According to CHGNet 0.3.0 (machine-learned potential), lanthanum lutetium vanadium oxide (LaLuV₂O₈) (I4̄m2) has a Voigt–Reuss–Hill shear modulus of 29.63 GPa, a modulus of elasticity (Hill average) of 81.62 GPa, a second-order elastic constant C11 of 172.1 GPa, a second-order elastic constant C12 of 58.23 GPa, a second-order elastic constant C13 of 82.59 GPa and a second-order elastic constant C33 of 221.2 GPa.
At the SOGGA level, Sn₅GeSi₃C (Cm) shows a mean atomic volume of 24.3 Å3/atom.
Experiment gives unstrained ZnAl2Se4 (I-4) a band gap of 3.52 eV (13 K, optical energy gap). According to DFT (PBEsol), zinc aluminum selenide (I4̄2m) (-1% biaxial strain in the (110) plane) has a calculated band gap of 1.96 eV.
According to PET-OMat-S (machine-learned potential), MgZn₂Be₃As₃H₃ (R3) (remark: doubtful: the cell and its end members may not have kept one structure) has a mixing enthalpy with respect to P3m1 MgBeAsH and P3m1 ZnBeAsH of -0.228 meV/atom.
At the r²SCAN+D3(BJ) level, LiHgCl3 (C2/m) (remark: without LO-TO splitting) shows a highest Γ-point phonon frequency of 318 1/cm.
At the r²SCAN+D3(BJ)-ATM level, CsGaGeSeS₃ (P1) shows a mean high-frequency relative permittivity of 5.065 and a static refractive index n(0) averaged over directions of 2.251.
At the HISS+SOC level, cadmium indium aluminum telluride (CdInAlTe₄) (I4̄) (remark: without LO-TO splitting) shows a highest Γ-point phonon frequency of 325 1/cm.
At the vdW-DF level, NiAs-type RhBi (remark: without LO-TO splitting) shows a highest Γ-point phonon frequency of 163 1/cm.
At the DFT (LDA) level, scandium zinc gallium silicide (ScZnGaSi) (Pmmm) shows a mean atomic volume of 15.2 Å3/atom.
According to DFT (PBEsol), Hf2S (P63/mmc) has a ρ0 × λ (∥ c) of 22.26 10⁻¹⁶ Ω m².
According to r²SCAN+rVV10, ordered Hf₀.₂₅Zr₀.₂₅Ti₀.₅S₂ (P3m1) has a formation enthalpy of -1.71 eV/atom.
According to r²SCAN+rVV10, MoRu₂Al intermetallic (P4/mmm) (remark: doubtful: it includes the strain energy of another functional's geometry) has a formation enthalpy of -0.40 eV/atom.
At the DFT (LDA) level, BeMg₃S₃Se (R3m) shows a mean atomic volume of 20.6 Å3/atom.
At the DFT (PBEsol) level, Mg2ZnNi (P4/mmm) (remark: without LO-TO splitting) shows a highest Γ-point phonon frequency of 321 1/cm.
At the DFT (PBEsol) level, Pd₄Ga intermetallic (Cmmm) shows a DOS within ~0.2 eV of EF of 0.544 states/eV per atom, a Voigt–Reuss–Hill shear modulus of 50.48 GPa, a modulus of elasticity (Hill average) of 137.6 GPa, a Voigt-Reuss-Hill Poisson ratio ν_VRH of 0.363, a speed of sound (longitudinal, polycrystalline) of 4.702 km s⁻¹ and a polycrystalline transverse sound velocity of 2.179 km s⁻¹.
According to DFT (PBEsol), TiZnB (P-3m1) has a second-order elastic constant C33 of 208.3 GPa, a second-order elastic constant C44 of 38.78 GPa, a ħω_p (directional average) of 3.436 eV, a Drude plasma frequency for light polarized in the basal plane of 3.879 eV, a c-axis Drude plasma frequency of 2.304 eV and a direction-averaged resistivity scaling figure of merit (ρ0λ) of 17.90 10⁻¹⁶ Ω m².
Measurements on BeSe (F-43m) find a band gap of 4.2 eV. At the HSE06+D3(BJ) level, BeSe (P-3m1) shows a calculated band gap of 3.80 eV.
According to DFT (r2SCAN), NbRh intermetallic (P2/m) (at 9 GPa) (remark: without LO-TO splitting) has a highest Γ-point phonon frequency of 228 1/cm.
According to v2-sregTM, Cu₃ZnGa₂ intermetallic (P4/mmm) has a DOS within ~0.2 eV of EF of 0.233 states/eV per atom.
At the rev-vdW-DF2 level, sodium barium silver bromide (NaBa₂AgBr₆) (R3) (remark: doubtful: it relaxed to a cell whose proportions differ from the given one's by over 8%) shows a mean atomic volume of 33.7 Å3/atom.
According to SevenNet-0+D3(BJ) (machine-learned potential), LiYOSe (R3m) (remark: doubtful: it relaxed to a cell whose proportions differ from the given one's by over 8%) has a second-order elastic constant C11 of 97.66 GPa, a second-order elastic constant C12 of 62.81 GPa, a second-order elastic constant C13 of 38.04 GPa, a second-order elastic constant C33 of 57.41 GPa and a second-order elastic constant C44 of 15.13 GPa.
At the MACE-MPA-0 (machine-learned potential) level, HfPS (P4/nmm) shows a wavenumber of the lowest-lying optical phonon at the Brillouin zone centre (negative if imaginary) of 49.53 1/cm.
According to DFT (PBEsol), ordered Ba₀.₅Sr₀.₅WO₄ (I4̄m2) (remark: without LO-TO splitting) has a highest Γ-point phonon frequency of 954 1/cm.
According to DFT (r2SCAN), ordered BeSe₀.₂₅S₀.₇₅ (I4mm) (remark: doubtful: it includes the strain energy of another functional's geometry) has a mixing enthalpy with respect to P4/nmm BeSe and P4/nmm BeS of 2.711 meV/atom.